Calculated properties

PtSnSe (space group P213, #198) by vdW-DF-cx (remark: doubtful: it includes the strain energy of another functional's geometry) → enthalpy of formation -0.53 eV atom⁻¹
Si3GeO8 (space group C2) by WC → calculated minimum direct band gap 4.852 eV
CsKNO8I (space group I-4m2, #119), uniaxial strain ε = +1.2% along [110] by DFT (PBE) → strain-induced change in total energy 0.052 meV atom⁻¹, uniaxial stress (tension positive) 0.125 GPa
PbZnSSe (space group Pmm2, #25) by GLLB-SC → electron effective mass m* 0.34 m0
double perovskite Ba2MgWO6 (space group Fm-3m), -4.5% uniaxial strain along [001] by DFT (PBE) → strain-induced change in total energy 15.47 meV atom⁻¹, uniaxial stress (tension positive) -8.512 GPa
Mn2Sb2Te5 (space group P-3m1, #164), uniaxial strain ε = -0.75% along [11-20] by PBE+D3(BJ) → magnetic moment 1.07 μ_B/atom
Hf3Zr2C4N (space group Cm, #8), -2% isotropic strain within the (100) plane by DFT (PBEsol) (remark: doubtful) → strain-induced change in total energy 18.32 meV atom⁻¹
ScMn2Al9 (space group P6/mmm) by DFT (PBE) → cell parameter a 8.591 angstrom, c-axis length 2.969 angstrom
NaMg4LaBi4 (space group P2/m, #10) by DFT (PBEsol) → hole effective mass m_h* harmonically averaged over directions 0.159 m0
ordered ZnS0.5Se0.5 (space group P63mc, #186) by PW91 → calculated E_g 1.34 eV
Mg3P2 (space group P-3m1) by DFT (PBE) → hole effective mass m_h* harmonically averaged over directions 0.304 m0, G_VRH 28.37 GPa, Young's modulus (Voigt–Reuss–Hill average) 73.51 GPa, C11 111.7 GPa, C12 49.22 GPa
La4CuFeO8 (space group Cmmm, #65) by PBE+U → cell parameter a 5.526 angstrom, lattice parameter b 12.80 angstrom, c-axis length 5.556 angstrom
Ba2TiSnO6 (space group Pmm2, #25), uniaxial strain ε = -1.6% along [001] by DFT (PBE) (remark: doubtful) → hole effective mass m_h* harmonically averaged over directions 1.135 m0
Al3AsSb2 (space group Imm2), on the lattice of Ga3AsSb2 by DFT (PBE) (remark: without LO-TO splitting) → highest phonon wavenumber at q = 0 (without LO–TO splitting) 333 cm^-1
LuScSi2O7 (space group C2/c, #15), C2 atomic arrangement with 33% mixed pairs by HSE06 hybrid DFT (remark: doubtful: a label or description may not fit the structure that was computed) → calculated E_g 6.48 eV
CaGeMoO6 (space group P312, #149) by DFT (PBE) → electron effective mass m* 0.79 m0
orthorhombic MgGeN2 (space group Pna21, #33), uniaxial strain ε = -1.5% along [001] by HSE06@PBE → calculated minimum direct band gap 4.062 eV [expt.: MgGeN2 (Pna21): band gap = 4.28 eV (film, optical transmittance)]
NiCuAl2 (space group P4/mmm, #123), uniaxial strain ε = +3% along [001] by revPBE (remark: doubtful) → strain-induced change in total energy 2.496 meV atom⁻¹
rhombohedral Bi (space group R-3m) by DFT (PBE) → volume 36.8 A^3/atom [expt.: volume = 34.99 Å³/atom (4 K, diffraction)]
SiC (space group Pmm2, #25) by DFT (PBEsol) → volume 10.5 A^3/atom [expt.: SiC (R3m): volume = 10.36 Å³/atom (diffraction)]
AlGa3N2P2 (space group P3m1, #156) by WC → calculated E_g 0.00 eV
VN (space group P63mc), at 9 GPa by DFT-LDA → DOS(E_F) 0.407 states/eV per atom, mean Fermi speed 2.369 10⁵ m/s
Pt2S2SeTe (space group C2/m, #12), uniaxial strain ε = +1% along [010] by rev-vdW-DF2 → volume 21.3 A^3/atom
Sb2Se2Te, freestanding sheet, in-plane ε_xx = ε_yy = +2.25% by DFT (PBEsol) → hole effective mass m_h* harmonically averaged over directions 0.510 m0, strain-induced change in total energy 7.555 meV atom⁻¹, mean normal membrane stress (tension positive) 1.853 N/m
Mo3AlC2 MAX phase by PET-OMat-S (machine-learned potential) → volume 12.4 A^3/atom
Ga3Al2As4Sb (space group R3m), +2.4% biaxial strain in the (0001) plane by GFN1-xTB (tight binding) → volume 24.7 A^3/atom
Ta2MoHg (space group Fm-3m, #225) by DFT (PBEsol) (remark: doubtful: the cell is unstable against strain in DFT) → C11 198.8 GPa, C12 216.2 GPa, C44 69.80 GPa
HfZr2SiO8 (space group Amm2, #38) by DFT (PBE) → enthalpy of formation -3.06 eV atom⁻¹
CaPbSn2O6 (space group Pmm2, #25) by DFT (PBEsol) → minimum optical phonon frequency ω_min at the Γ point (imaginary modes negative) -28.89 cm^-1
Ti4VC5 (space group R-3m, #166) by PET-OMat-S (machine-learned potential) → G_VRH 170.7 GPa, Young's modulus (Voigt–Reuss–Hill average) 418.4 GPa, C11 476.2 GPa, C12 137.2 GPa, C13 149.6 GPa, C33 460.9 GPa
PbNbO3 (space group I4/m, #87) by DFT (PBEsol) → enthalpy of formation -1.99 eV atom⁻¹
ordered In0.5Ga0.5N (space group P4/mmm, #123), using the InScN2 cell parameters by PET-MAD-S 1.6 (machine-learned potential) → C44 145.9 GPa